{"formula": "Mn2Mo3O8", "sg": "P63mc", "case": "temperature: 300", "xc": "Boltzmann equation in PET-OMat, on a structure that the potential relaxed and DFT didn't", "average phonon thermal conductivity at room temperature from Boltzmann transport with an ML potential [W/(m K)]": 6.33, "largest principal value of the lattice thermal conductivity tensor at room temperature (machine learning interatomic potential, phonon BTE) [W/(m K)]": 7.63, "κL along the lowest-κ direction at room temperature (MLIP, BTE) [W/(m K)]": 3.74, "max-to-min anisotropy ratio of the phonon thermal conductivity at room temperature from BTE calculations with a machine-learned force field": 2.04, "directionally averaged lattice thermal conductivity κL of the isotopically pure crystal at room temperature from the phonon BTE with an ML potential [W/(m K)]": 6.42, "mode-averaged relative phonon linewidth ⟨Γ/ω⟩ (MLFF + BTE, 300 K) [%]": 1.72}
{"formula": "Al2HgSiSb4", "sg": "I-42m", "case": "temperature: 300", "xc": "Boltzmann equation in PET-MAD, on a structure that the potential relaxed and DFT didn't", "average phonon thermal conductivity at room temperature from Boltzmann transport with an ML potential [W/(m K)]": 6.13, "largest principal value of the lattice thermal conductivity tensor at room temperature (machine learning interatomic potential, phonon BTE) [W/(m K)]": 6.48, "κL along the lowest-κ direction at room temperature (MLIP, BTE) [W/(m K)]": 5.43, "max-to-min anisotropy ratio of the phonon thermal conductivity at room temperature from BTE calculations with a machine-learned force field": 1.19, "directionally averaged lattice thermal conductivity κL of the isotopically pure crystal at room temperature from the phonon BTE with an ML potential [W/(m K)]": 6.19, "mode-averaged relative phonon linewidth ⟨Γ/ω⟩ (MLFF + BTE, 300 K) [%]": 0.61}
{"formula": "Y2Ti2O5S2 (YTOS)", "sg": "I4/mmm", "case": "temperature: 300", "xc": "Boltzmann equation in PET-MAD, on a structure that the potential relaxed and DFT didn't", "average phonon thermal conductivity at room temperature from Boltzmann transport with an ML potential [W/(m K)]": 6.38, "largest principal value of the lattice thermal conductivity tensor at room temperature (machine learning interatomic potential, phonon BTE) [W/(m K)]": 8.03, "κL along the lowest-κ direction at room temperature (MLIP, BTE) [W/(m K)]": 3.07, "max-to-min anisotropy ratio of the phonon thermal conductivity at room temperature from BTE calculations with a machine-learned force field": 2.62, "directionally averaged lattice thermal conductivity κL of the isotopically pure crystal at room temperature from the phonon BTE with an ML potential [W/(m K)]": 6.40, "mode-averaged relative phonon linewidth ⟨Γ/ω⟩ (MLFF + BTE, 300 K) [%]": 2.91}
{"formula": "TaCu3Te3Se", "sg": "R3m", "case": "temperature: 300", "xc": "Boltzmann equation in PET-MAD, on a structure that the potential relaxed and DFT didn't", "average phonon thermal conductivity at room temperature from Boltzmann transport with an ML potential [W/(m K)]": 5.26, "largest principal value of the lattice thermal conductivity tensor at room temperature (machine learning interatomic potential, phonon BTE) [W/(m K)]": 5.64, "κL along the lowest-κ direction at room temperature (MLIP, BTE) [W/(m K)]": 5.07, "max-to-min anisotropy ratio of the phonon thermal conductivity at room temperature from BTE calculations with a machine-learned force field": 1.11, "directionally averaged lattice thermal conductivity κL of the isotopically pure crystal at room temperature from the phonon BTE with an ML potential [W/(m K)]": 5.33, "mode-averaged relative phonon linewidth ⟨Γ/ω⟩ (MLFF + BTE, 300 K) [%]": 1.80}
{"formula": "RbZnAuTe2", "sg": "Pbcm", "case": "temperature: 300", "xc": "Boltzmann equation in PET-MAD, on a structure that the potential relaxed and DFT didn't", "average phonon thermal conductivity at room temperature from Boltzmann transport with an ML potential [W/(m K)]": 0.40, "largest principal value of the lattice thermal conductivity tensor at room temperature (machine learning interatomic potential, phonon BTE) [W/(m K)]": 0.53, "κL along the lowest-κ direction at room temperature (MLIP, BTE) [W/(m K)]": 0.23, "max-to-min anisotropy ratio of the phonon thermal conductivity at room temperature from BTE calculations with a machine-learned force field": 2.25, "directionally averaged lattice thermal conductivity κL of the isotopically pure crystal at room temperature from the phonon BTE with an ML potential [W/(m K)]": 0.40, "mode-averaged relative phonon linewidth ⟨Γ/ω⟩ (MLFF + BTE, 300 K) [%]": 6.38}
{"formula": "Cd4Sb3As2P3", "sg": "P21", "case": "temperature: 300", "xc": "Boltzmann equation in PET-MAD, on a structure that the potential relaxed and DFT didn't", "average phonon thermal conductivity at room temperature from Boltzmann transport with an ML potential [W/(m K)]": 2.42, "largest principal value of the lattice thermal conductivity tensor at room temperature (machine learning interatomic potential, phonon BTE) [W/(m K)]": 2.51, "κL along the lowest-κ direction at room temperature (MLIP, BTE) [W/(m K)]": 2.29, "max-to-min anisotropy ratio of the phonon thermal conductivity at room temperature from BTE calculations with a machine-learned force field": 1.10, "directionally averaged lattice thermal conductivity κL of the isotopically pure crystal at room temperature from the phonon BTE with an ML potential [W/(m K)]": 2.44, "mode-averaged relative phonon linewidth ⟨Γ/ω⟩ (MLFF + BTE, 300 K) [%]": 1.61}
{"formula": "MoHfRbCsN4", "sg": "P213", "case": "temperature: 300", "xc": "Boltzmann equation in PET-MAD, on a structure that the potential relaxed and DFT didn't", "average phonon thermal conductivity at room temperature from Boltzmann transport with an ML potential [W/(m K)]": 0.90, "largest principal value of the lattice thermal conductivity tensor at room temperature (machine learning interatomic potential, phonon BTE) [W/(m K)]": 0.90, "κL along the lowest-κ direction at room temperature (MLIP, BTE) [W/(m K)]": 0.90, "max-to-min anisotropy ratio of the phonon thermal conductivity at room temperature from BTE calculations with a machine-learned force field": 1.00, "directionally averaged lattice thermal conductivity κL of the isotopically pure crystal at room temperature from the phonon BTE with an ML potential [W/(m K)]": 0.90, "mode-averaged relative phonon linewidth ⟨Γ/ω⟩ (MLFF + BTE, 300 K) [%]": 7.22}
{"formula": "ZnGa2O4", "sg": "Fd-3m", "case": "temperature: 300", "xc": "Boltzmann equation in PET-MAD, on a structure that the potential relaxed and DFT didn't", "average phonon thermal conductivity at room temperature from Boltzmann transport with an ML potential [W/(m K)]": 21.17, "largest principal value of the lattice thermal conductivity tensor at room temperature (machine learning interatomic potential, phonon BTE) [W/(m K)]": 21.17, "κL along the lowest-κ direction at room temperature (MLIP, BTE) [W/(m K)]": 21.17, "max-to-min anisotropy ratio of the phonon thermal conductivity at room temperature from BTE calculations with a machine-learned force field": 1.00, "directionally averaged lattice thermal conductivity κL of the isotopically pure crystal at room temperature from the phonon BTE with an ML potential [W/(m K)]": 21.53, "mode-averaged relative phonon linewidth ⟨Γ/ω⟩ (MLFF + BTE, 300 K) [%]": 1.61, "expt.": "thermal conductivity = 22.9 W/(m K) (single crystal, 295 K, 2-omega method)"}
{"formula": "Be4HgTe5", "sg": "I-4m2", "case": "temperature: 300", "xc": "Boltzmann equation in PET-MAD, on a structure that the potential relaxed and DFT didn't", "average phonon thermal conductivity at room temperature from Boltzmann transport with an ML potential [W/(m K)]": 5.97, "largest principal value of the lattice thermal conductivity tensor at room temperature (machine learning interatomic potential, phonon BTE) [W/(m K)]": 7.71, "κL along the lowest-κ direction at room temperature (MLIP, BTE) [W/(m K)]": 2.50, "max-to-min anisotropy ratio of the phonon thermal conductivity at room temperature from BTE calculations with a machine-learned force field": 3.08, "directionally averaged lattice thermal conductivity κL of the isotopically pure crystal at room temperature from the phonon BTE with an ML potential [W/(m K)]": 6.38, "mode-averaged relative phonon linewidth ⟨Γ/ω⟩ (MLFF + BTE, 300 K) [%]": 1.09}
{"formula": "FeIn3O6", "sg": "Ia-3", "case": "temperature: 300, grain: 50", "xc": "Boltzmann equation in PET-OMat, on a structure that the potential relaxed and DFT didn't", "average phonon thermal conductivity at room temperature from Boltzmann transport with an ML potential [W/(m K)]": 7.73, "largest principal value of the lattice thermal conductivity tensor at room temperature (machine learning interatomic potential, phonon BTE) [W/(m K)]": 7.73, "κL along the lowest-κ direction at room temperature (MLIP, BTE) [W/(m K)]": 7.73, "max-to-min anisotropy ratio of the phonon thermal conductivity at room temperature from BTE calculations with a machine-learned force field": 1.00, "directionally averaged lattice thermal conductivity κL of the isotopically pure crystal at room temperature from the phonon BTE with an ML potential [W/(m K)]": 7.73, "mode-averaged relative phonon linewidth ⟨Γ/ω⟩ (MLFF + BTE, 300 K) [%]": 2.49}
{"formula": "InZn2PSe2", "sg": "P3m1", "case": "temperature: 300", "xc": "Boltzmann equation in PET-MAD, on a structure that the potential relaxed and DFT didn't", "average phonon thermal conductivity at room temperature from Boltzmann transport with an ML potential [W/(m K)]": 15.14, "largest principal value of the lattice thermal conductivity tensor at room temperature (machine learning interatomic potential, phonon BTE) [W/(m K)]": 15.91, "κL along the lowest-κ direction at room temperature (MLIP, BTE) [W/(m K)]": 13.59, "max-to-min anisotropy ratio of the phonon thermal conductivity at room temperature from BTE calculations with a machine-learned force field": 1.17, "directionally averaged lattice thermal conductivity κL of the isotopically pure crystal at room temperature from the phonon BTE with an ML potential [W/(m K)]": 15.86, "mode-averaged relative phonon linewidth ⟨Γ/ω⟩ (MLFF + BTE, 300 K) [%]": 0.85}
{"formula": "Zn2GeP2Se", "sg": "I-4m2", "case": "temperature: 300", "xc": "Boltzmann equation in PET-MAD, on a structure that the potential relaxed and DFT didn't", "average phonon thermal conductivity at room temperature from Boltzmann transport with an ML potential [W/(m K)]": 23.03, "largest principal value of the lattice thermal conductivity tensor at room temperature (machine learning interatomic potential, phonon BTE) [W/(m K)]": 26.36, "κL along the lowest-κ direction at room temperature (MLIP, BTE) [W/(m K)]": 16.37, "max-to-min anisotropy ratio of the phonon thermal conductivity at room temperature from BTE calculations with a machine-learned force field": 1.61, "directionally averaged lattice thermal conductivity κL of the isotopically pure crystal at room temperature from the phonon BTE with an ML potential [W/(m K)]": 25.16, "mode-averaged relative phonon linewidth ⟨Γ/ω⟩ (MLFF + BTE, 300 K) [%]": 0.76}
{"formula": "PtNiS2", "sg": "Pmna", "case": "temperature: 300", "xc": "Boltzmann equation in PET-MAD, on a structure that the potential relaxed and DFT didn't", "average phonon thermal conductivity at room temperature from Boltzmann transport with an ML potential [W/(m K)]": 29.14, "largest principal value of the lattice thermal conductivity tensor at room temperature (machine learning interatomic potential, phonon BTE) [W/(m K)]": 33.29, "κL along the lowest-κ direction at room temperature (MLIP, BTE) [W/(m K)]": 25.12, "max-to-min anisotropy ratio of the phonon thermal conductivity at room temperature from BTE calculations with a machine-learned force field": 1.33, "directionally averaged lattice thermal conductivity κL of the isotopically pure crystal at room temperature from the phonon BTE with an ML potential [W/(m K)]": 29.92, "mode-averaged relative phonon linewidth ⟨Γ/ω⟩ (MLFF + BTE, 300 K) [%]": 0.43}
{"formula": "SnBe14Te16", "sg": "P-42m", "case": "temperature: 300", "xc": "Boltzmann equation in PET-MAD, on a structure that the potential relaxed and DFT didn't", "average phonon thermal conductivity at room temperature from Boltzmann transport with an ML potential [W/(m K)]": 15.72, "largest principal value of the lattice thermal conductivity tensor at room temperature (machine learning interatomic potential, phonon BTE) [W/(m K)]": 18.61, "κL along the lowest-κ direction at room temperature (MLIP, BTE) [W/(m K)]": 9.94, "max-to-min anisotropy ratio of the phonon thermal conductivity at room temperature from BTE calculations with a machine-learned force field": 1.87, "directionally averaged lattice thermal conductivity κL of the isotopically pure crystal at room temperature from the phonon BTE with an ML potential [W/(m K)]": 18.98, "mode-averaged relative phonon linewidth ⟨Γ/ω⟩ (MLFF + BTE, 300 K) [%]": 0.40}
{"formula": "NiHgO2", "sg": "R-3m", "case": "temperature: 300", "xc": "Boltzmann equation in PET-OMat, on a structure that the potential relaxed and DFT didn't", "average phonon thermal conductivity at room temperature from Boltzmann transport with an ML potential [W/(m K)]": 18.85, "largest principal value of the lattice thermal conductivity tensor at room temperature (machine learning interatomic potential, phonon BTE) [W/(m K)]": 28.41, "κL along the lowest-κ direction at room temperature (MLIP, BTE) [W/(m K)]": 14.07, "max-to-min anisotropy ratio of the phonon thermal conductivity at room temperature from BTE calculations with a machine-learned force field": 2.02, "directionally averaged lattice thermal conductivity κL of the isotopically pure crystal at room temperature from the phonon BTE with an ML potential [W/(m K)]": 19.30, "mode-averaged relative phonon linewidth ⟨Γ/ω⟩ (MLFF + BTE, 300 K) [%]": 1.61}
{"formula": "V2HfSrO8", "sg": "P21/c", "case": "temperature: 300", "xc": "Boltzmann equation in PET-MAD, on a structure that the potential relaxed and DFT didn't", "average phonon thermal conductivity at room temperature from Boltzmann transport with an ML potential [W/(m K)]": 2.24, "largest principal value of the lattice thermal conductivity tensor at room temperature (machine learning interatomic potential, phonon BTE) [W/(m K)]": 2.67, "κL along the lowest-κ direction at room temperature (MLIP, BTE) [W/(m K)]": 1.68, "max-to-min anisotropy ratio of the phonon thermal conductivity at room temperature from BTE calculations with a machine-learned force field": 1.59, "directionally averaged lattice thermal conductivity κL of the isotopically pure crystal at room temperature from the phonon BTE with an ML potential [W/(m K)]": 2.25, "mode-averaged relative phonon linewidth ⟨Γ/ω⟩ (MLFF + BTE, 300 K) [%]": 2.26}
{"formula": "ZnO (zinc oxide)", "sg": "P42/mnm", "case": "temperature: 300", "xc": "Boltzmann equation in PET-MAD, on a structure that the potential relaxed and DFT didn't", "average phonon thermal conductivity at room temperature from Boltzmann transport with an ML potential [W/(m K)]": 27.97, "largest principal value of the lattice thermal conductivity tensor at room temperature (machine learning interatomic potential, phonon BTE) [W/(m K)]": 32.47, "κL along the lowest-κ direction at room temperature (MLIP, BTE) [W/(m K)]": 25.71, "max-to-min anisotropy ratio of the phonon thermal conductivity at room temperature from BTE calculations with a machine-learned force field": 1.26, "directionally averaged lattice thermal conductivity κL of the isotopically pure crystal at room temperature from the phonon BTE with an ML potential [W/(m K)]": 30.02, "mode-averaged relative phonon linewidth ⟨Γ/ω⟩ (MLFF + BTE, 300 K) [%]": 1.44, "expt.": "ZnO (wurtzite, P63mc): thermal conductivity = 60 W/(m K) (300 K)"}
{"formula": "La3Ga5O12 (lanthanum gallium garnet)", "sg": "Ia-3d", "case": "temperature: 300", "xc": "Boltzmann equation in PET-MAD, on a structure that the potential relaxed and DFT didn't", "average phonon thermal conductivity at room temperature from Boltzmann transport with an ML potential [W/(m K)]": 6.72, "largest principal value of the lattice thermal conductivity tensor at room temperature (machine learning interatomic potential, phonon BTE) [W/(m K)]": 6.72, "κL along the lowest-κ direction at room temperature (MLIP, BTE) [W/(m K)]": 6.72, "max-to-min anisotropy ratio of the phonon thermal conductivity at room temperature from BTE calculations with a machine-learned force field": 1.00, "directionally averaged lattice thermal conductivity κL of the isotopically pure crystal at room temperature from the phonon BTE with an ML potential [W/(m K)]": 6.72, "mode-averaged relative phonon linewidth ⟨Γ/ω⟩ (MLFF + BTE, 300 K) [%]": 1.98}
{"formula": "ReWCaKO8", "sg": "I-4", "case": "temperature: 300", "xc": "Boltzmann equation in PET-MAD, on a structure that the potential relaxed and DFT didn't", "average phonon thermal conductivity at room temperature from Boltzmann transport with an ML potential [W/(m K)]": 0.82, "directionally averaged lattice thermal conductivity κL of the isotopically pure crystal at room temperature from the phonon BTE with an ML potential [W/(m K)]": 0.83, "mode-averaged relative phonon linewidth ⟨Γ/ω⟩ (MLFF + BTE, 300 K) [%]": 6.13, "off-diagonal share of the lattice thermal conductivity at room temperature in an MLIP-based BTE calculation [%]": 50.70, "four-phonon scattering fraction for heat-carrying phonons at room temperature (BTE, MLIP) [%]": 14.0, "phonon mean free path at which the normalized cumulative κL reaches 0.5 (BTE with an MLFF, T = 300 K) [nm]": 5.0}
{"formula": "HfSiO4 (hafnium silicate)", "sg": "I41/amd", "case": "temperature: 300", "xc": "Boltzmann equation in PET-MAD, on a structure that the potential relaxed and DFT didn't", "average phonon thermal conductivity at room temperature from Boltzmann transport with an ML potential [W/(m K)]": 21.48, "largest principal value of the lattice thermal conductivity tensor at room temperature (machine learning interatomic potential, phonon BTE) [W/(m K)]": 26.93, "κL along the lowest-κ direction at room temperature (MLIP, BTE) [W/(m K)]": 18.76, "max-to-min anisotropy ratio of the phonon thermal conductivity at room temperature from BTE calculations with a machine-learned force field": 1.44, "directionally averaged lattice thermal conductivity κL of the isotopically pure crystal at room temperature from the phonon BTE with an ML potential [W/(m K)]": 21.65, "mode-averaged relative phonon linewidth ⟨Γ/ω⟩ (MLFF + BTE, 300 K) [%]": 0.95, "expt.": "thermal conductivity = 13.3 W/(m K) (polycrystal, 97.6% dense, 303 K, laser flash and hot disk)"}
{"formula": "ZnBe2S3", "sg": "Imm2", "case": "temperature: 300", "xc": "Boltzmann equation in PET-MAD, on a structure that the potential relaxed and DFT didn't", "average phonon thermal conductivity at room temperature from Boltzmann transport with an ML potential [W/(m K)]": 30.29, "largest principal value of the lattice thermal conductivity tensor at room temperature (machine learning interatomic potential, phonon BTE) [W/(m K)]": 35.43, "κL along the lowest-κ direction at room temperature (MLIP, BTE) [W/(m K)]": 26.78, "max-to-min anisotropy ratio of the phonon thermal conductivity at room temperature from BTE calculations with a machine-learned force field": 1.32, "directionally averaged lattice thermal conductivity κL of the isotopically pure crystal at room temperature from the phonon BTE with an ML potential [W/(m K)]": 31.84, "mode-averaged relative phonon linewidth ⟨Γ/ω⟩ (MLFF + BTE, 300 K) [%]": 0.57}
{"formula": "MnCN2 (manganese carbodiimide)", "sg": "R-3m", "case": "temperature: 300", "xc": "Boltzmann equation in PET-OMat, on a structure that the potential relaxed and DFT didn't", "remark": "without scattering by spins", "average phonon thermal conductivity at room temperature from Boltzmann transport with an ML potential [W/(m K)]": 7.96, "largest principal value of the lattice thermal conductivity tensor at room temperature (machine learning interatomic potential, phonon BTE) [W/(m K)]": 8.37, "κL along the lowest-κ direction at room temperature (MLIP, BTE) [W/(m K)]": 7.76, "max-to-min anisotropy ratio of the phonon thermal conductivity at room temperature from BTE calculations with a machine-learned force field": 1.08, "directionally averaged lattice thermal conductivity κL of the isotopically pure crystal at room temperature from the phonon BTE with an ML potential [W/(m K)]": 7.97, "lattice thermal conductivity along the a axis at room temperature from the Boltzmann transport equation with a machine learning interatomic potential [W/(m K)]": 7.76}
{"formula": "Hf2Y4KN7", "sg": "R-3m", "case": "temperature: 300", "xc": "Boltzmann equation in PET-MAD, on a structure that the potential relaxed and DFT didn't", "average phonon thermal conductivity at room temperature from Boltzmann transport with an ML potential [W/(m K)]": 7.41, "largest principal value of the lattice thermal conductivity tensor at room temperature (machine learning interatomic potential, phonon BTE) [W/(m K)]": 9.47, "κL along the lowest-κ direction at room temperature (MLIP, BTE) [W/(m K)]": 3.29, "max-to-min anisotropy ratio of the phonon thermal conductivity at room temperature from BTE calculations with a machine-learned force field": 2.88, "directionally averaged lattice thermal conductivity κL of the isotopically pure crystal at room temperature from the phonon BTE with an ML potential [W/(m K)]": 7.46, "mode-averaged relative phonon linewidth ⟨Γ/ω⟩ (MLFF + BTE, 300 K) [%]": 1.95}
{"formula": "Y2CTe", "sg": "R-3m", "case": "temperature: 300", "xc": "Boltzmann equation in PET-MAD, on a structure that the potential relaxed and DFT didn't", "average phonon thermal conductivity at room temperature from Boltzmann transport with an ML potential [W/(m K)]": 6.28, "largest principal value of the lattice thermal conductivity tensor at room temperature (machine learning interatomic potential, phonon BTE) [W/(m K)]": 8.26, "κL along the lowest-κ direction at room temperature (MLIP, BTE) [W/(m K)]": 5.29, "max-to-min anisotropy ratio of the phonon thermal conductivity at room temperature from BTE calculations with a machine-learned force field": 1.56, "directionally averaged lattice thermal conductivity κL of the isotopically pure crystal at room temperature from the phonon BTE with an ML potential [W/(m K)]": 6.43, "mode-averaged relative phonon linewidth ⟨Γ/ω⟩ (MLFF + BTE, 300 K) [%]": 2.00}
{"formula": "Ga2Mg2BaN4", "sg": "P42/m", "case": "temperature: 300", "xc": "Boltzmann equation in PET-MAD, on a structure that the potential relaxed and DFT didn't", "average phonon thermal conductivity at room temperature from Boltzmann transport with an ML potential [W/(m K)]": 6.94, "directionally averaged lattice thermal conductivity κL of the isotopically pure crystal at room temperature from the phonon BTE with an ML potential [W/(m K)]": 7.07, "mode-averaged relative phonon linewidth ⟨Γ/ω⟩ (MLFF + BTE, 300 K) [%]": 1.30, "off-diagonal share of the lattice thermal conductivity at room temperature in an MLIP-based BTE calculation [%]": 4.00, "four-phonon scattering fraction for heat-carrying phonons at room temperature (BTE, MLIP) [%]": 7.0, "phonon mean free path at which the normalized cumulative κL reaches 0.5 (BTE with an MLFF, T = 300 K) [nm]": 41.8}
{"formula": "MoLu2O6", "sg": "P2/c", "case": "temperature: 300", "xc": "Boltzmann equation in PET-MAD, on a structure that the potential relaxed and DFT didn't", "average phonon thermal conductivity at room temperature from Boltzmann transport with an ML potential [W/(m K)]": 3.39, "largest principal value of the lattice thermal conductivity tensor at room temperature (machine learning interatomic potential, phonon BTE) [W/(m K)]": 3.63, "κL along the lowest-κ direction at room temperature (MLIP, BTE) [W/(m K)]": 3.02, "max-to-min anisotropy ratio of the phonon thermal conductivity at room temperature from BTE calculations with a machine-learned force field": 1.20, "directionally averaged lattice thermal conductivity κL of the isotopically pure crystal at room temperature from the phonon BTE with an ML potential [W/(m K)]": 3.40, "mode-averaged relative phonon linewidth ⟨Γ/ω⟩ (MLFF + BTE, 300 K) [%]": 2.36}
{"formula": "SnCuIr3Ta3NaGeSb2", "sg": "R3m", "case": "temperature: 300", "xc": "Boltzmann equation in PET-MAD, on a structure that the potential relaxed and DFT didn't", "average phonon thermal conductivity at room temperature from Boltzmann transport with an ML potential [W/(m K)]": 5.61, "largest principal value of the lattice thermal conductivity tensor at room temperature (machine learning interatomic potential, phonon BTE) [W/(m K)]": 7.45, "κL along the lowest-κ direction at room temperature (MLIP, BTE) [W/(m K)]": 1.93, "max-to-min anisotropy ratio of the phonon thermal conductivity at room temperature from BTE calculations with a machine-learned force field": 3.87, "directionally averaged lattice thermal conductivity κL of the isotopically pure crystal at room temperature from the phonon BTE with an ML potential [W/(m K)]": 5.64, "mode-averaged relative phonon linewidth ⟨Γ/ω⟩ (MLFF + BTE, 300 K) [%]": 0.73}
{"formula": "InNaSe2", "sg": "R-3m", "case": "temperature: 300", "xc": "Boltzmann equation in PET-MAD, on a structure that the potential relaxed and DFT didn't", "average phonon thermal conductivity at room temperature from Boltzmann transport with an ML potential [W/(m K)]": 1.98, "largest principal value of the lattice thermal conductivity tensor at room temperature (machine learning interatomic potential, phonon BTE) [W/(m K)]": 2.39, "κL along the lowest-κ direction at room temperature (MLIP, BTE) [W/(m K)]": 1.16, "max-to-min anisotropy ratio of the phonon thermal conductivity at room temperature from BTE calculations with a machine-learned force field": 2.06, "directionally averaged lattice thermal conductivity κL of the isotopically pure crystal at room temperature from the phonon BTE with an ML potential [W/(m K)]": 1.99, "mode-averaged relative phonon linewidth ⟨Γ/ω⟩ (MLFF + BTE, 300 K) [%]": 3.51}
{"formula": "Ni4VPO8F2", "sg": "P21/c", "case": "temperature: 300", "xc": "Boltzmann equation in PET-OMat, on a structure that the potential relaxed and DFT didn't", "average phonon thermal conductivity at room temperature from Boltzmann transport with an ML potential [W/(m K)]": 2.52, "largest principal value of the lattice thermal conductivity tensor at room temperature (machine learning interatomic potential, phonon BTE) [W/(m K)]": 2.96, "κL along the lowest-κ direction at room temperature (MLIP, BTE) [W/(m K)]": 2.18, "max-to-min anisotropy ratio of the phonon thermal conductivity at room temperature from BTE calculations with a machine-learned force field": 1.36, "directionally averaged lattice thermal conductivity κL of the isotopically pure crystal at room temperature from the phonon BTE with an ML potential [W/(m K)]": 2.52, "mode-averaged relative phonon linewidth ⟨Γ/ω⟩ (MLFF + BTE, 300 K) [%]": 2.70}
{"formula": "Ni2Zn5O9", "sg": "I41/acd", "case": "temperature: 300", "xc": "Boltzmann equation in PET-MAD, on a structure that the potential relaxed and DFT didn't", "average phonon thermal conductivity at room temperature from Boltzmann transport with an ML potential [W/(m K)]": 4.13, "largest principal value of the lattice thermal conductivity tensor at room temperature (machine learning interatomic potential, phonon BTE) [W/(m K)]": 4.46, "κL along the lowest-κ direction at room temperature (MLIP, BTE) [W/(m K)]": 3.97, "max-to-min anisotropy ratio of the phonon thermal conductivity at room temperature from BTE calculations with a machine-learned force field": 1.12, "directionally averaged lattice thermal conductivity κL of the isotopically pure crystal at room temperature from the phonon BTE with an ML potential [W/(m K)]": 4.16, "mode-averaged relative phonon linewidth ⟨Γ/ω⟩ (MLFF + BTE, 300 K) [%]": 2.82}
{"formula": "Hf2CuCaO6", "sg": "Cmmm", "case": "temperature: 300", "xc": "Boltzmann equation in PET-OMat, on a structure that the potential relaxed and DFT didn't", "average phonon thermal conductivity at room temperature from Boltzmann transport with an ML potential [W/(m K)]": 4.92, "directionally averaged lattice thermal conductivity κL of the isotopically pure crystal at room temperature from the phonon BTE with an ML potential [W/(m K)]": 4.94, "mode-averaged relative phonon linewidth ⟨Γ/ω⟩ (MLFF + BTE, 300 K) [%]": 5.92, "off-diagonal share of the lattice thermal conductivity at room temperature in an MLIP-based BTE calculation [%]": 7.93, "four-phonon scattering fraction for heat-carrying phonons at room temperature (BTE, MLIP) [%]": 14.3, "phonon mean free path at which the normalized cumulative κL reaches 0.5 (BTE with an MLFF, T = 300 K) [nm]": 16.7}
{"formula": "Al4HfC4", "sg": "P-3m1", "case": "temperature: 300", "xc": "Boltzmann equation in PET-MAD, on a structure that the potential relaxed and DFT didn't", "remark": "without scattering by electrons", "average phonon thermal conductivity at room temperature from Boltzmann transport with an ML potential [W/(m K)]": 24.13, "largest principal value of the lattice thermal conductivity tensor at room temperature (machine learning interatomic potential, phonon BTE) [W/(m K)]": 32.45, "κL along the lowest-κ direction at room temperature (MLIP, BTE) [W/(m K)]": 7.50, "max-to-min anisotropy ratio of the phonon thermal conductivity at room temperature from BTE calculations with a machine-learned force field": 4.32, "directionally averaged lattice thermal conductivity κL of the isotopically pure crystal at room temperature from the phonon BTE with an ML potential [W/(m K)]": 24.34, "lattice thermal conductivity along the a axis at room temperature from the Boltzmann transport equation with a machine learning interatomic potential [W/(m K)]": 32.45}